Simulation summary

Formula & Symmetry & System & measured & Functional & Remark & Result \\
\hline
dysprosium-doped wurtzite AlN (16.7% of cation sites) & - & unstressed, disorder represented by a single Al40Dy8N48 quasirandom cell & - & r²SCAN+rVV10 & not checked against measurements & lattice constant a 3.223 Å; lattice constant c 5.085 Å \\
LaPt & Cmcm & axes a < c < b & a = 3.974, b = 11.037, c = 4.558 Å (on the paper's own axes) & RPBE & - & lattice constant a 4.033 Å; lattice constant b 11.293 Å; lattice constant c 4.616 Å \\
polar orthorhombic (Pca21) Hf0.5Zr0.5O2 with Ni on 9.38% of the cation sites and compensating vacancies on 4.69% of the O sites & - & stress-free, one quasi-random Zr15Hf14Ni3O61 cell & - & DFT (LDA) & not checked against measurements & lattice constant a 5.158 Å; lattice constant b 4.986 Å; lattice constant c 5.011 Å \\
TiO2 (anatase, 12 f.u.) with 2 of the Ti sites occupied by Dy and 1 of the O sites vacant & - & stress-free P1 structure, lowest-energy arrangement identified, parent anatase axes, a ≤ b & - & DFT-PBEsol & not checked against measurements; the anatase cell is partly reconstructed & lattice constant a 3.598 Å; lattice constant b 3.620 Å; lattice constant c 10.707 Å; volume per formula unit 33.91 Å³; largest deviation of a cell angle from 90° 12.7 degrees \\